In the lab, HgS (phase not stated) shows a refractive index of 2.85 (optical region). Calculations on HgS in Pmn2₁, No. 31 with HSE yield a strong-absorption edge at α = 10 × 10⁴ cm⁻¹ of 2.345 eV, a power reflection coefficient at 589 nm of 29.13 %, a refractive index at a wavelength of 589 nm of 3.331, an extinction coefficient k at 589 nm of 0.206, a refractive index at a wavelength of 193 nm of 1.730 and an extinction coefficient k at 193 nm of 1.635.

With SevenNet-0 (machine-learned potential), we obtain for ordered GdPd₂Si₀.₅Ge₁.₅ in Amm2, No. 38 a formation energy per atom of -0.87 eV per atom.

Calculations on Co substituting for Fe (site 2 of 3) in Fe7Ni in I4/mmm (1 in 28) with GGA-PBEsol yield a unit-cell parameter a of 3.955 angstrom, a lattice constant c of 11.26 angstrom, a ⟨dNN⟩ (dopant site, 8-fold coordination) of 2.422 angstrom and a volumetric strain based on volume per atom of 0.179 %.

With r²SCAN, we obtain for neutral H in an interstitial position (Hᵢ) in SrRhO₆At in P312, No. 149 (periodic cell with 27 atoms) a calculated largest gap near EF of 0.750 eV and a calculated HOMO-LUMO energy gap ΔEHL of 0.461 eV.

With DFT-LDA, we obtain for HfPdSi₂(010) in Pmc2₁, No. 26 (t_film = 13.9 Å) a workfunction of 3.14 eV.

Calculations on a Sc substitutional on Y (Sc_Y) (site 2 of 2) in Y₆As₅S in C2/m, No. 12 (substituted fraction x = 1/18) with HSE yield an electronic DOS in a window of about ±0.4 eV centered on the Fermi energy of 0.143 states/eV per atom.

With r²SCAN, we obtain for a Br substitutional on Se (Br_Se) in Ag₂CdSnS₂Se₂ in C2, No. 5 (substituted fraction x = 1/8) a calculated largest gap near EF of 0.261 eV and a calculated HOMO-LUMO energy gap ΔEHL of 0.000 eV.

With DFT-LDA, we obtain for Cu₂Al₃(112̄0) in P3̄m1, No. 164 (t_film = 4.1 Å) an electronic DOS in a window of about ±0.2 eV centered on the Fermi energy of 0.343 states/eV per atom.

With HISS, we obtain for RbUAuTe₃(110) in Cmcm, No. 63 (t_film = 4.2 Å) (remark: doubtful: this k-mesh is coarse for a metal) an IP of 5.01 eV.

With OFR2, we obtain for Sn substituting for Sb in Hf4SbAs2P in P-6m2 (1 in 4) an electronic DOS in a window of about ±0.4 eV centered on the Fermi energy of 0.324 states/eV per atom.

Calculations on FeSeO₄ in Pmn2₁, No. 31 with r²SCAN (remark: not the ground state) yield a maximum spin magnetic moment on a single atom of 3.550 μ_B.

Calculations on MnFe₃Co₁₀ in Pm, No. 6 with HSE yield a calculated bandgap of 0.00 eV.

In the lab, NaAuSe2 (P21/c) shows a volume of 23.74 Å³/atom (diffraction). With HSE, we obtain for NaAuSe2 in P21/c a V/N of 24.8 A^3/atom.

Calculations on the (110) surface of Heusler ScPd2In in Fm-3m (6.9 Å film) with HISS (remark: doubtful: it includes the strain energy of another functional's geometry) yield a surface energy per unit area of 1.31 J/m^2.

Calculations on a neutral Rb interstitial (Rbᵢ) in RbNaTeBr₆ in P312, No. 149 (27-atom simulation cell, with respect to the elemental phases) with GGA-PBEsol yield a defect formation energy of -1.62 eV.

With r²SCAN, we obtain for VMo₂CrN₄(112̄0) in P3m1, No. 156 (t_film = 5.5 Å) an average nearest-neighbor distance of 1.963 angstrom, a slab thickness between the outermost nuclei of 4.182 angstrom and a minimum nearest-neighbour distance of 1.849 angstrom.

Calculations on NiSeS in P213 with DFT-LDA yield a calculated bandgap of 0.00 eV.

Calculations on WRu₃ in I4/mmm, No. 139 with r²SCAN yield a unit-cell parameter a of 3.828 angstrom, a lattice constant c of 7.701 angstrom, a density ρ of 14.33 g/cm3, an average nearest-neighbor distance of 2.707 angstrom and a minimum nearest-neighbour distance of 2.707 angstrom.

Calculations on Hf₂Se₃ in C2/c, No. 15 with GGA-PBEsol (remark: without LO-TO splitting) yield a highest optical phonon frequency at Γ of 240 cm-1.

Calculations on AlHfNbO6 in P42nm with rMS-RPBEl (remark: doubtful: it includes the strain energy of another functional's geometry) yield a formation energy per atom of -2.86 eV per atom.

With TM, we obtain for a Ge substitutional on Sb (Ge_Sb) in ordered Na₂AgP₀.₅Sb₀.₅ in Amm2, No. 38 (substituted fraction x = 1/4) a net spin magnetic moment per cell of 0.924 μ_B and a maximum spin magnetic moment on a single atom of 0.190 μ_B.

With r²SCAN, we obtain for Cu4MnSe4 in I-42m a unit-cell parameter a of 5.570 angstrom and a lattice constant c of 11.25 angstrom.

Calculations on the (100) surface of MgHg4STe4 in Imm2 (9.1 Å film) with r2SCAN+D4+SOC (remark: doubtful: it includes the strain energy of another functional's geometry) yield a surface energy per unit area of 0.29 J/m^2.

Calculations on RbClF(110) in I4/mmm, No. 139 (t_film = 8.4 Å) with vdW-DF-cx yield an electron affinity χ of 3.08 eV.

With r2SCAN+D3(BJ)-ATM, we obtain for MgIn2Po4 in I-42m an average electron effective mass of 0.05 m0.

With r2SCAN+SOC, we obtain for LaPt₄CuGa₂(112̄0) in R3̄m, No. 166 (t_film = 6.4 Å) a workfunction of 4.41 eV.

With PBEsol+DMFT, we obtain for Ti₄Ni₂P₃(010) in Amm2, No. 38 (t_film = 10.7 Å) a largest lasting magnetic moment of any d shell in the paramagnetic regime of 0.368 μ_B, a largest equal-time local magnetic moment of any d shell of 1.671 μ_B and a m*/m_band of 1.286.

With HSE, we obtain for the (11-20) surface of U2SbN2 in P-3m1 (7.6 Å film) a calculated bandgap of 0.00 eV.

With r²SCAN, we obtain for a Pt substitutional on Li (Pt_Li) in LiNbO₂ in P6₃/mmc, No. 194 (substituted fraction x = 1/8) a ⟨dNN⟩ (dopant site, 6-fold coordination) of 2.499 angstrom and a volumetric strain based on volume per atom of 12.66 %.

With MACE-MPA-0 (machine-learned potential), we obtain for an Ag substitutional on Rh (Ag_Rh) (site 1 of 2) in Rh₂CoAl₄ in P4/mmm, No. 123 (substituted fraction x = 1/8) a substitution energy E_sub of 2.43 eV.

With r²SCAN, we obtain for ordered La₄PtSeTe₁.₅S₀.₅ in C2/m, No. 12 an electronic DOS in a window of about ±0.4 eV centered on the Fermi energy of 0.697 states/eV per atom and an alloy formation enthalpy from the Imma parent compounds La₄PtSeS₂ and La₄PtSeTe₂ of 41.67 meV per atom.

Calculations on Ba₂Cu₄Zn₅ in C2/m, No. 12 with GGA-PBEsol yield a bulk modulus B of 54 GPa.